First-principles data

crystal & symmetry & case & lab value & theory & remark & calculated E_gap [eV] \\
\hline
ordered Na0.75Li0.25H & Pm-3m, #221 & - & - & PBE0@PBE & - & 5.24 \\
cubic AsB & - & biaxially strained by -1.2% in the (111) plane & unstrained AsB (F-43m): band gap 1.8 eV (approximate value) & HSE06 & - & 1.83 \\
MgCuBi & F-43m & on the lattice of MgCuSn & - & LDA & - & 0.00 \\
CaC2-type BaO2 & - & under an applied pressure of 10 GPa & - & PBE+D3(BJ) & - & 2.14 \\
Ca2N & R-3m, #166 & - & - & PBEsol & - & 0.00 \\
ordered Ge0.5Si0.5C & R3m, #160 & biaxially strained by -1.2% in the (11-20) plane & - & revTPSS & doubtful: the gap is so narrow that the bands may be crossed or inverted & 0.02 \\
Al3As4Sb & P-43m, #215 & - & - & HSE06+D3(BJ) & - & 0.00 \\
AgMgSb & F-43m, #216 & - & AgMgSb (I-4c2): band gap 0.16 eV (estimate from experiment) & PBEsol & - & 0.00 \\
In2Li3 & R-3m, #166 & shear strain of +3% between the [1-100] and [0001] directions & - & PBE & - & 0.00 \\
ordered GaP0.5As0.5 & I-42d, #122 & constrained to the In2PAs lattice & unstrained GaP0.5As0.5 (alloy, F-43m): band gap 2.05 eV & HSE06 & - & 0.21 \\
BGaP2 & R3m, #160 & shear strain of +5.4% between the [0001] and [1-100] directions & - & r2SCAN & - & 0.29 \\
ordered Sc0.5Al0.5N & R-3m, #166 & biaxially strained by +1.6% in the (0001) plane & - & GW (G₀W₀@PBE) & - & 1.92 \\
Al2MgO4 spinel & - & biaxially strained by -1.5% in the (001) plane & - & PBE0@PBE & - & 7.91 \\
MgCdSe2 & R3m & - & - & HSE06@PBE & - & 2.18 \\
HgSSe2Zn2 & I-4m2, #119 & - & - & HSE06@PBE & - & 1.38 \\
rock-salt BaS & Fm-3m, #225 & biaxially strained by -1.5% in the (111) plane & unstrained BaS (Fm-3m): band gap 3.81 eV (an indirect gap, at an unstated temperature) & GW (G₀W₀@PBE) & - & 3.39 \\
pyrite-type MgSe2 & Pa-3 & - & - & HSE06@PBE & - & 2.58 \\
rock-salt OSr & - & biaxially strained by +2.25% in the (001) plane & unstrained OSr (Fm-3m): band gap 5.8 eV & HSE06@PBE & - & 4.87 \\
SrWS4 & I41/a & - & - & HSE06@PBE & - & 2.10 \\
alpha-Li2O & - & biaxially strained by +1.2% in the (111) plane & unstrained Li2O (Fm-3m): band gap 8.0 eV & HSE06@PBE & - & 6.60 \\
perovskite-type YRh3B & Pm-3m & - & band gap 0 eV (a metal, no gap) & LDA & - & 0.00 \\
ordered AlP0.5Sb0.5 & P3m1, #156 & - & - & r²SCAN+D3(BJ) & - & 0.80 \\
cubic Rb3Sb & - & - & band gap 1.0 eV (cubic, Li3Bi type, p-type) & GW (G₀W₀@LDA) & - & 1.07 \\
Ga2InSb3 & I-4m2, #119 & - & - & PBE & - & 0.00 \\